Q: What does LDA give for the Y-Pb compound YPb$_2$ in P6/mmm?
A: The average v$_F$ is 6.014 10⁵ m/s.

Task: estimate the r²SCAN result for Au in Im-3m.
Answer: average v$_F$ 14.63 10⁵ m/s, elastic stiffness c11 143.5 GPa, elastic stiffness c12 153.4 GPa and elastic stiffness c44 54.59 GPa

Q: What does PBE give for tantalum arsenide (TaAs) in P6$_3$/mmc (remark: doubtful)?
A: The average v$_F$ is 3.907 10⁵ m/s.

Q: What does LDA give for the Lu-Ga compound LuGa$_3$ in Pm$\bar{3}$m (remark: doubtful)?
A: The average v$_F$ is 6.866 10⁵ m/s.

Q: What does LDA (VWN) give for the Fe-Co-Pd-Ni compound FeCoPdNi in Pmmm (remark: doubtful)?
A: The average v$_F$ is 3.449 10⁵ m/s.

Q: What does WC give for the Co-Ag-Zn compound CoAgZn$_2$ in P4/mmm (+1% biaxial strain in the (001) plane, other dimensions held)?
A: The average v$_F$ is 4.796 10⁵ m/s.

Task: estimate the r²SCAN result for the Ag-Cu-In compound AgCuIn in P3m1 (remark: doubtful).
Answer: average v$_F$ 11.27 10⁵ m/s

Q: What does PBEsol give for InNbO2 in R-3m?
A: The average v$_F$ is 5.194 10⁵ m/s.

Q: What does PBE give for cobalt zinc telluride (CoZnTe$_2$) in P3m1 (-1.5% biaxial strain in the (11-20) plane)?
A: The average v$_F$ is 3.199 10⁵ m/s, the maximum atom-resolved spin moment is 1.652 μB, the energy relative to the unstrained structure is 3.084 meV atom⁻¹ and the mean in-plane stress σ$_∥$ (positive = tensile) is -1.125 GPa.

Q: What does LDA give for the Cu-Ni compound Cu$_3$Ni in I4/mmm (+2% uniaxial strain along [100])?
A: The average v$_F$ is 5.647 10⁵ m/s, the energy relative to the unstrained structure is 1.512 meV atom⁻¹ and the uniaxial tensile stress (negative in compression) is 2.304 GPa.

Q: What does PBE give for the Hf-V-Mn-Os compound HfVMnOs in F$\bar{4}$3m?
A: The average v$_F$ is 3.747 10⁵ m/s.

Q: What does PBE give for AuSbS$_2$ in C2/m (remark: doubtful)?
A: The average v$_F$ is 7.905 10⁵ m/s.

Q: What does r²SCAN give for the Ru-Ir compound Ru$_3$Ir in Pmm2 (remark: doubtful)?
A: The average v$_F$ is 5.590 10⁵ m/s.

Task: estimate the LDA result for yttrium aluminum arsenide (YAlAs$_2$) in P4/mmm (on the lattice of ScAlAs2).
Answer: average v$_F$ 6.842 10⁵ m/s, G$_{VRH}$ 51.90 GPa, Young's modulus (Voigt–Reuss–Hill average) 137.4 GPa, elastic stiffness c11 228.9 GPa, elastic stiffness c12 131.6 GPa and elastic stiffness c13 44.54 GPa

Q: What does LDA give for ZrMoN2 in P-3m1 (+3% biaxial strain in the (11-20) plane, other dimensions held) (remark: doubtful)?
A: The average v$_F$ is 3.332 10⁵ m/s.

Task: estimate the LAK result for the Au-Ni-Pd-Sn compound AuNiPdSn in P3m1.
Answer: average v$_F$ 4.548 10⁵ m/s

In experiments on unstrained TbH2 (Fm-3m), the ordered moment is 7.9 μB (for Tb, 4 K, powder neutron diffraction).
Task: estimate the LDA (VWN) result for cubic TbH$_2$ (-2.25% biaxial strain in the (111) plane) (remark: not the ground state).
Answer: average v$_F$ 0.484 10⁵ m/s, spin polarization near E$_F$ -93.80 % and maximum atom-resolved spin moment 5.887 μB

Q: What does rSCAN give for CuInSn in I4mm (remark: doubtful)?
A: The average v$_F$ is 11.03 10⁵ m/s.

Task: estimate the WC result for ordered Ta$_{0.5}$Nb$_{0.5}$P in R$\bar{3}$m (on the lattice of TaNbAs2) (remark: doubtful).
Answer: average v$_F$ 5.043 10⁵ m/s

Q: What does PBEsol give for the Ni-Sn-Bi compound Ni$_2$SnBi in P$\bar{6}$m2 (remark: doubtful)?
A: The average v$_F$ is 6.143 10⁵ m/s.

Q: What does LDA give for the Au-In compound Au$_3$In in Pm$\bar{3}$m (remark: doubtful)?
A: The average v$_F$ is 11.96 10⁵ m/s.

Q: What does r2SCAN+SOC give for PtCdSeTe in P4/mmm (on the lattice of PtGeSeTe) (remark: doubtful)?
A: The average v$_F$ is 9.600 10⁵ m/s.

Q: What does AM05 give for gold indium sulfide (AuInS$_2$) in P3m1 (remark: doubtful)?
A: The average v$_F$ is 3.949 10⁵ m/s.

Task: estimate the PBE+SOC result for AuTlTe2 in I-4m2 (on the lattice of AgTlTe2).
Answer: average v$_F$ 6.582 10⁵ m/s

Q: What does PBEsol give for half-Heusler NbCoSb in F$\bar{4}$3m (+0.8% biaxial strain in the (001) plane)?
A: The average v$_F$ is 2.052 10⁵ m/s, the energy relative to the unstrained structure is 2.016 meV atom⁻¹ and the mean in-plane stress σ$_∥$ (positive = tensile) is 2.451 GPa.

Task: estimate the PBE result for the Eu-Hg-In compound Eu$_2$HgIn in Fm$\bar{3}$m.
Answer: average v$_F$ 2.166 10⁵ m/s and maximum atom-resolved spin moment 6.567 μB

Task: estimate the PBE result for strontium palladium oxide (SrPdO$_2$) in P4/mmm (on the lattice of BaPdO2).
Answer: average v$_F$ 2.242 10⁵ m/s, G$_{VRH}$ 32.27 GPa, Young's modulus (Voigt–Reuss–Hill average) 82.74 GPa, elastic stiffness c11 160.2 GPa, elastic stiffness c12 99.79 GPa and elastic stiffness c13 7.63 GPa

Task: estimate the LDA result for Sn in Cmmm.
Answer: average v$_F$ 13.86 10⁵ m/s

Task: estimate the PBE+D3(BJ) result for PtTe2 in P-3m1 (-1% biaxial strain in the (10-10) plane) (remark: doubtful).
Answer: average v$_F$ 5.452 10⁵ m/s

Experimentally, FeCo2Si (Fm-3m) has an ordered moment of 2.6 μB (L2_1 full Heusler, for Fe, 300 K, XMCD at L2).
Q: What does PBE give for L21 FeCo$_2$Si?
A: The average v$_F$ is 2.955 10⁵ m/s and the maximum atom-resolved spin moment is 2.836 μB.

Q: What does PBE+D3(BJ) give for titanium sulfide (TiS$_2$) in P$\bar{3}$m1 (+0.75% uniaxial strain along [11-20])?
A: The average v$_F$ is 3.291 10⁵ m/s, the energy relative to the unstrained structure is 0.335 meV atom⁻¹ and the uniaxial tensile stress (negative in compression) is 1.022 GPa.

Task: estimate the r²SCAN result for the Ir-Cu compound IrCu in R$\bar{3}$m (started as C2/m).
Answer: average v$_F$ 3.986 10⁵ m/s